First-principles data

formula; symmetry; functional; volume [Å³ per atom]; measured
quartz-type boron arsenate; -; r²SCAN; 10.3; volume = 10.25 Å³/atom (diffraction)
YAgO₂; R3̄m; r²SCAN; 16.5; -
Sr₂La₂Bi₃; I2₁3; r2SCAN+rVV10; 35.4; -
MgZnGaS₃Cl; Pm; HSE; 22.1; -
yttrium oxytelluride; Pnma; r²SCAN; 18.7; -
PbSnP4N8; Cm; r2SCAN+rVV10; 13.8; -
Co₂Rh; I4/mmm; r²SCAN; 12.2; -
NaInSe₂; I4̄2d; r²SCAN; 30.3; NaInSe2 (R-3m): volume = 23.79 Å³/atom (diffraction)